Calculated properties

tetragonal MgZn₂WN₄ (space group I4̄2m), Sb_Mg defect, 1 in 5 by HSE06 hybrid DFT -> theoretical max. energy gap near E_F 1.202 eV, theoretical occupied-unoccupied gap 0.993 eV, total magnetization of the cell 1 μ_B, maximum local spin moment 0.176 μ_B
Ba3Sc2Cu2O5S2 (space group I4/mmm) by LDA+U -> theoretical max. energy gap near E_F 2.153 eV, theoretical occupied-unoccupied gap 2.153 eV; vs lab value: band gap = 3.24 eV (powder, diffuse reflectance)
tetragonal SrGaAlS₄ (space group P4/nbm), Hg_Al defect, 1 in 4 by M05-2X -> theoretical max. energy gap near E_F 3.956 eV, theoretical occupied-unoccupied gap 0.000 eV, total magnetization of the cell 1 μ_B, maximum local spin moment 0.153 μ_B
SrPt4P6 (space group C2/c), As substituting for P (site 3 of 3), 1 in 24 by DFT (PBEsol) -> theoretical max. energy gap near E_F 0.340 eV, theoretical occupied-unoccupied gap 0.340 eV
monoclinic BaAg₂SnS₂Se₂ (space group C2) by PBE0 -> theoretical max. energy gap near E_F 1.837 eV, theoretical occupied-unoccupied gap 1.837 eV
CaH4SeO6 (space group C2/c), neutral O vacancy (next to 1 Se), 24-atom cell by HSE12s -> theoretical max. energy gap near E_F 5.828 eV, theoretical occupied-unoccupied gap 5.828 eV
monoclinic SnGeSi₄N₈ (space group Pm), Ga_Si defect (site 3 of 4), 1 in 8 by WC (remark: doubtful: the moment doesn't fit the electron count, so bands are partly filled on this k-mesh) -> theoretical max. energy gap near E_F 2.506 eV, theoretical occupied-unoccupied gap 0.000 eV
triclinic InGa₂AlP₄ (space group P1), Si_P defect (site 4 of 8), 1 in 16 by HSE06 hybrid DFT -> theoretical max. energy gap near E_F 0.918 eV, theoretical occupied-unoccupied gap 0.000 eV
Mg3CrN4 (space group Pmn21) by GW (G₀W₀@r2SCAN) -> theoretical max. energy gap near E_F 3.497 eV, theoretical occupied-unoccupied gap 3.497 eV
wolframite-type nickel(II) molybdate by SCAN0 (remark: not the ground state) -> theoretical max. energy gap near E_F 4.147 eV, theoretical occupied-unoccupied gap 4.147 eV, maximum local spin moment 1.765 μ_B; vs lab value: band gap = 1.7 eV (polycrystal, 295 K, optical reflectance edge); NiMoO4 (C2/m): ordered moment = 1.62 μB (for Ni, 1.5 K, neutron powder diffraction)
johannsenite (CaMnSi₂O₆), vanadium dopant on a Si site, 1 in 8 by HSE06 hybrid DFT (remark: not the ground state) -> theoretical max. energy gap near E_F 2.625 eV, theoretical occupied-unoccupied gap 2.625 eV, total magnetization of the cell 21 μ_B, maximum local spin moment 4.399 μ_B
CaMoSiO5 (space group C2/c) by HSE06 hybrid DFT -> theoretical max. energy gap near E_F 1.991 eV, theoretical occupied-unoccupied gap 1.217 eV, maximum local spin moment 1.199 μ_B